{"compound": "Ag2GeSiTe4", "space_group": "#42", "method": "DFT-r2SCAN", "lowest zone-centre optic mode frequency (negative when imaginary) [cm⁻¹]": 33.39}
{"compound": "CdAs2PbO6", "space_group": "#146", "system": "constrained to the CdSb2PbO6 lattice", "method": "DFT-r2SCAN", "lowest zone-centre optic mode frequency (negative when imaginary) [cm⁻¹]": 56.87, "average electronic part of the relative permittivity": 4.451, "mean long-wavelength refractive index": 2.110}
{"compound": "InGa4PBi4", "space_group": "#160", "method": "HSEsol", "cell volume per atom [Å³/atom]": 29.8}
{"compound": "ScLa3S6", "space_group": "#156", "method": "DFT-PBEsol", "lowest zone-centre optic mode frequency (negative when imaginary) [cm⁻¹]": 60.13, "average electronic part of the relative permittivity": 8.114, "mean long-wavelength refractive index": 2.849, "refractive index difference n_e − n_o": -0.070}
{"compound": "TiVN2", "space_group": "C2/m", "method": "DFT-HSE06", "cell volume per atom [Å³/atom]": 8.8}
{"compound": "MoTiSi2C4", "space_group": "#156", "system": "under 4 GPa pressure", "method": "PET-OMat-S (machine-learned potential)", "lowest zone-centre optic mode frequency (negative when imaginary) [cm⁻¹]": 80.61}
{"compound": "scheelite-type scandium vanadate", "system": "+1.5% biaxial (001) strain at constant perpendicular cell length", "expt.": "unstrained ScVO4 (I41/amd): optical gap = 3.49 eV (77 K, lowest band of the luminescence excitation spectrum)", "method": "DFT-HSE06", "calculated smallest direct gap [eV]": 3.945}
{"compound": "LaNi4Sn", "space_group": "Cmmm", "method": "DFT-r2SCAN", "cell volume per atom [Å³/atom]": 15.9}
{"compound": "Nb7Ta2", "space_group": "#12", "system": "-2% equibiaxial strain in (100)", "method": "HSE12s", "cell volume per atom [Å³/atom]": 17.7}
{"compound": "PtFeSi2", "space_group": "#123", "method": "mBEEF", "E_form [eV/atom]": -0.28}
{"compound": "La2MnFeO6", "space_group": "R-3", "method": "optB88-vdW+SOC", "magnetic moment [μ_B/atom]": 0.70}
{"compound": "gold(I) chloride", "space_group": "#141", "method": "DFT-r2SCAN", "remark": "doubtful", "electron band mass [m_0]": 0.23}
{"compound": "In2ScYN4", "space_group": "#166", "system": "under 15 GPa pressure", "method": "DFT-PBEsol", "unit-cell parameter a [Å]": 3.255, "unit-cell edge length c [Å]": 30.69, "crystal density [g/cm^3]": 7.421, "average nearest-neighbor distance ⟨d_NN⟩ [Å]": 2.261, "d_min(N–first shell) [Å]": 2.217, "maximum distance from N to its first-shell neighbors [Å]": 2.306}
{"compound": "CrRbF6", "space_group": "#148", "system": "-3.6% equibiaxial strain in (0001)", "method": "HSEsol", "lowest zone-centre optic mode frequency (negative when imaginary) [cm⁻¹]": -207.1}
{"compound": "InGa3N4", "space_group": "R3m", "method": "SevenNet-0 (machine-learned potential)", "lowest zone-centre optic mode frequency (negative when imaginary) [cm⁻¹]": 76.70}
{"compound": "PbBaTe2", "space_group": "#166", "system": "constrained to the SrPbTe2 lattice", "method": "DFT-r2SCAN", "average nearest-neighbor distance ⟨d_NN⟩ [Å]": 3.281, "average nearest-neighbor distance at the 6-coordinate Ba site [Å]": 3.398}
{"compound": "ordered Sr0.8Ba0.2S", "space_group": "#139", "method": "DD-RSH-CAM", "calculated smallest direct gap [eV]": 4.114}
{"compound": "Li2PtCa", "space_group": "#123", "method": "DFT-r2SCAN", "lowest zone-centre optic mode frequency (negative when imaginary) [cm⁻¹]": -61.68}
{"compound": "TaLi7O6", "space_group": "#146", "system": "+1.2% equibiaxial strain in (0001)", "method": "DFT-PBEsol", "remark": "without LO-TO splitting", "highest phonon wavenumber at q = 0 (without LO–TO splitting) [cm⁻¹]": 731}
{"compound": "L21 GaCo2Ta", "system": "-2.4% equibiaxial strain in (001)", "method": "WC", "magnetic moment [μ_B/atom]": 0.45}
{"compound": "CaMg2Te3", "space_group": "Immm", "method": "DFT-PBEsol", "cell volume per atom [Å³/atom]": 27.6}
{"compound": "Sc2SbBi", "space_group": "#194", "system": "+1.5% equibiaxial strain in (0001)", "method": "DFT-HSE06", "remark": "without LO-TO splitting", "highest phonon wavenumber at q = 0 (without LO–TO splitting) [cm⁻¹]": 258}
{"compound": "SrMg2Si2O7", "space_group": "Imm2", "method": "DFT-PBEsol", "calculated smallest direct gap [eV]": 4.309}
{"compound": "ThSrBr6", "space_group": "#148", "method": "DFT-PBEsol", "lowest zone-centre optic mode frequency (negative when imaginary) [cm⁻¹]": 33.11, "average electronic part of the relative permittivity": 3.463, "mean long-wavelength refractive index": 1.861, "refractive index difference n_e − n_o": 0.008}
{"compound": "hexagonal-diamond germanium", "system": "+2% uniaxial deformation along [1-100]", "method": "rSCAN", "energy difference ΔE with respect to the unstrained lattice [meV/atom]": 3.588, "uniaxial stress (tension positive) [GPa]": 2.623}
{"compound": "RhRb3H6", "space_group": "#225", "system": "-2.4% uniaxial deformation along [110]", "method": "DFT-r2SCAN", "ε_s": 7.3}
{"compound": "Co8RhPt", "space_group": "P4/m", "method": "optB88-vdW", "remark": "doubtful: it includes the strain energy of another functional's geometry", "E_form [eV/atom]": 0.01}
{"compound": "Be2Cd3SeTe4", "space_group": "#119", "method": "DFT-PBEsol", "electron band mass [m_0]": 0.10}
{"compound": "WNbSi", "space_group": "#62", "system": "constrained to the HfWSi lattice", "method": "HISS", "calculated E_g [eV]": 0.00}
{"compound": "TiPt2Ag", "space_group": "I4/mmm", "method": "DFT-PBEsol", "room-temperature resistivity [μΩ cm]": 9.4}
{"compound": "alpha-tin selenide", "system": "-0.8% uniaxial deformation along [100]", "expt.": "unstrained SnSe (Pnma): band gap = 0.9 eV (indirect)", "method": "evGW@r2SCAN", "calculated E_g [eV]": 1.04}
{"compound": "AlGa4Sb4As", "space_group": "#119", "method": "DFT-r2SCAN", "remark": "doubtful", "lowest zone-centre optic mode frequency (negative when imaginary) [cm⁻¹]": 48.62}